Task: estimate the rev-vdW-DF2 result for PbCdHgZn3Se6 (Cm) (remark: doubtful: it includes the strain energy of another functional's geometry).
Answer: formation energy per atom -0.48 eV atom⁻¹

Q: What does DFT-PBE give for Cd2Zn2Se3S (Fmm2, No. 42)?
A: The formation energy per atom is -0.66 eV atom⁻¹.

Task: estimate the DFT-PBE result for B11 TiCu.
Answer: formation energy per atom -0.15 eV atom⁻¹
Experimentally, it has a formation enthalpy of -22.2 kJ/mol (powder, calorimetry).

Task: estimate the revTPSS result for zinc-blende SiGe (F-43m) (remark: doubtful: it includes the strain energy of another functional's geometry).
Answer: formation energy per atom 0.03 eV atom⁻¹

Q: What does PET-MAD-S 1.6 (machine-learned potential) give for Ga3AsSb2 (P3m1)?
A: The formation energy per atom is -0.28 eV atom⁻¹.

Task: estimate the r2SCAN+D3(BJ) result for α-Si3N4 (P31c) (remark: doubtful: it includes the strain energy of another functional's geometry).
Answer: formation energy per atom -1.38 eV atom⁻¹
In the lab, it shows a formation enthalpy of -850.9 kJ/mol (α).

Q: What does RPBE give for cubic palladium diselenide (remark: doubtful: it includes the strain energy of another functional's geometry)?
A: The formation energy per atom is -0.16 eV atom⁻¹.

Q: What does MACE-MPA-0 (machine-learned potential) give for Sn7PbS2Se2Te4 (P1, No. 1)?
A: The formation energy per atom is -0.37 eV atom⁻¹.